First-principles data

Task: estimate the PET-OMAD-S (machine-learned potential) result for NaLiS (P4/nmm).
Answer: volume per atom 17.2 Å³ per atom

Task: estimate the r²SCAN+SOC result for GaGe₂Bi (#122) (lattice fixed to that of GaGe₂Sb).
Answer: computed band gap 0.00 eV

Task: estimate the GFN1-xTB (tight binding) result for 2H-WSe2 (P63/mmc) (+1.5% biaxial strain in the (0001) plane).
Answer: volume per atom 19.3 Å³ per atom
In experiments on unstrained WSe2 (P63/mmc), the volume is 20.15 Å³/atom (diffraction).

Q: What does PBEsol give for LaScSe3 (Pnma)?
A: The compression modulus is 65 GPa.